- monoclinic YSc2Zr3N6 (C2/m, #12): r2SCAN T_lum (film thickness 10 nm) 90 %, hyperbolic bandwidth 0.00 eV, interband ε2 averaged over 800–2500 nm 3.2
- tetragonal K2AlHF4 (P4/mmm, #123): r2SCAN conduction-band effective mass parallel to the ab plane 1.5 m₀, electron effective mass along [001] 2.9 m₀
- orthorhombic TaVW3 (Cmcm, #63): r2SCAN D(EF) 0.51 per eV per atom
- MgBeO2 (Pna21): r2SCAN energy separation ΔE to the next valence band 0.14 eV
- BiZrO4 (Cmmm): r2SCAN average partial charge on bismuth by Bader partitioning 2.29 e, average partial charge on zirconium by Bader partitioning 2.69 e, average partial charge on oxygen by Bader partitioning -1.25 e
- monoclinic NiIr (Cm, #8): r2SCAN atomic volume 12.6 Å3/atom
- tetragonal MnPt5Sb (P4/mmm, #123): r2SCAN bulk modulus B 196 GPa
- hexagonal Nb2Fe3Ru (P63/mmc, #194): r2SCAN real part of the dielectric function at 633 nm -2.6, imaginary dielectric function ε2(633 nm) 32
- monoclinic HfTaNb2C4 (P2/m, #10): r2SCAN avg. Bader vol. (Hf) 10.6 Å^3, avg. Bader vol. (Ta) 10.9 Å^3, avg. Bader vol. (Nb) 11.0 Å^3, avg. Bader vol. (C) 12.1 Å^3
- LiLa2NbO6 (P21/c): r2SCAN me* 2.80 m₀
- SiAs2Te4 (R-3m): HSE06 theoretical energy gap including spin-orbit interaction 0.00 eV
- monoclinic Na2MnV2Se6 (C2/m, #12): r2SCAN average partial charge on sodium by Bader partitioning 0.86 e, average partial charge on manganese by Bader partitioning 1.19 e, average partial charge on vanadium by Bader partitioning 1.41 e, average partial charge on selenium by Bader partitioning -0.95 e
- YScCr2O6 (R3): r2SCAN+U slope of Eg versus pressure 11.7 meV/GPa, theoretical derivative of the band gap with respect to ln V -2.02 eV, theoretical direct band gap deformation potential ∂Eg,dir/∂ln V -2.05 eV, volume scaling exponent of the magnetic moment 0.21, bulk modulus −V(∂P/∂V) 173 GPa
- tetragonal Y3Zn2Ga (P4/mmm, #123): r2SCAN interband ε2 averaged over 800–2500 nm 17
- cubic HfZrFeNi (F-43m, #216): r2SCAN hafnium 5d density of states at the Fermi energy per eV per hafnium atom 0.78, zirconium 4d density of states at the Fermi energy per eV per zirconium atom 0.82, iron 3d density of states at the Fermi energy per eV per iron atom 0.59, nickel 3d density of states at the Fermi energy per eV per nickel atom 1.09
- tetragonal ScFe4Al8 (I4/mmm, #139): r2SCAN plasma energy 3.94 eV, root-mean-square Fermi velocity 4.39 ×10⁵ m/s, bulk resistivity × electron mean free path 15.5 ×10⁻¹⁶ Ω m², min. plasma freq. 2.94 eV, ωp,max 4.36 eV, ρλ along the most favorable axis 12.9 ×10⁻¹⁶ Ω m²
- Rb2K4Co2O5 (P42/mnm): r2SCAN average cobalt spin moment with its induced spin polarisation included 2.88 μB
- rhombohedral Pt2AgAu (R-3m, #166): r2SCAN average partial charge on platinum by Bader partitioning -0.15 e, average partial charge on silver by Bader partitioning 0.23 e, average partial charge on gold by Bader partitioning 0.06 e
- orthorhombic Sc2Sn3 (Fdd2, #43): r2SCAN D(EF) 0.51 per eV per atom
- rhombohedral ordered Sn0.25Ge0.75Te (R3m, #160): r2SCAN+rVV10 principal EFG component Vzz at the Sn site -1.20 ×10²¹ V/m², electric field gradient asymmetry η at the tin nucleus 0.00, principal EFG component Vzz at the Ge site -1.93 ×10²¹ V/m², electric field gradient asymmetry η at the germanium nucleus 0.05, absolute value of eQV_zz/h at the germanium nucleus 9.16 MHz, highest zero-field quadrupole resonance frequency of the Ge nuclei 1.53 MHz
- monoclinic NdPdScTe3 (P21/m, #11): r2SCAN+rVV10 ε2^inter(0.5 eV) 3.3, ε2^inter(0.75 eV) 3.8, ε2^inter(1 eV) 4.8, ε2^inter(1.25 eV) 5.5, ε2^inter(1.5 eV) 7.3, ε2^inter(2 eV) 15
- orthorhombic Ca4Cu4Si3 (Cmcm, #63): r2SCAN atomic volume 19.7 Å3/atom
- orthorhombic C3HO6Tb (Pnma, #62): r2SCAN+rVV10 atomic volume 10.9 Å3/atom; vs experiment: volume = 11.16 Å³/atom (296 K, diffraction)
- orthorhombic YPdIn (Pnma, #62): r2SCAN hyperbolic bandwidth 0.00 eV, interband ε2 averaged over 800–2500 nm 37
- MgPd2Zn2Ga2 (R-3m): r2SCAN ε2^inter(0.5 eV) 25, ε2^inter(0.75 eV) 18, ε2^inter(1 eV) 19, ε2^inter(1.25 eV) 21, ε2^inter(1.5 eV) 22, ε2^inter(2 eV) 21
- MnNbO3F (P21/m): r2SCAN+U shifted to the HSE06 gap long-wavelength index of refraction 1.98, electronic part of the relative permittivity (εel) 3.93, real part of the complex refractive index at 589 nm 2.03, birefringence in the long-wavelength limit 0.177, optical birefringence at 589 nm 0.191, Abbe number 26
- orthorhombic Y2InAs (Cmcm, #63): r2SCAN+rVV10 elastic stiffness C11 83.1 GPa, elastic stiffness C12 49.9 GPa, elastic stiffness C13 67.3 GPa, elastic stiffness C22 146 GPa, elastic stiffness C23 31.0 GPa, elastic stiffness C33 119 GPa
- SmTiO3 (Pnma): r2SCAN+U total magnetic moment μ_tot excluding 4f electrons 1 μB per formula unit, μ₀M (excl. 4f moments) 0.19 T
- monoclinic Zr8O3N2 (C2/m, #12): r2SCAN (remark: metallic, and in good metals electrons carry most of the heat) electronic thermal conductivity κe at 300 K estimated using the Wiedemann-Franz law 6.3 W/(m·K), ratio of bulk to shear moduli (K/G) 1.77, longitudinal speed of sound 6.81 km/s, sound velocity vT (shear mode) 3.87 km/s, average sound speed v_avg 4.30 km/s, θ_Debye 521 K, minimal lattice thermal conductivity (k_min) 1.3 W/(m·K)
- tetragonal Nb5GaSb2 (I4/mcm, #140): r2SCAN worst-axis ρ0λ 23.1 ×10⁻¹⁶ Ω m²
- cubic Fr2BiCuBr6 (Fm-3m, #225): r2SCAN+rVV10 m*_DOS (electrons) 0.75 m₀, electron effective density of states (Nc) at 300 K 1.6e+19 cm⁻³, E_CB2 − E_CB1 2.12 eV, mh* 0.49 m₀, density-of-states mass md* for holes 1.4 m₀, VB effective density of states at 300 K 4.2e+19 cm⁻³
- NaMnVO4 (Pnma): r2SCAN+U average manganese spin moment with its induced spin polarisation included 5 μB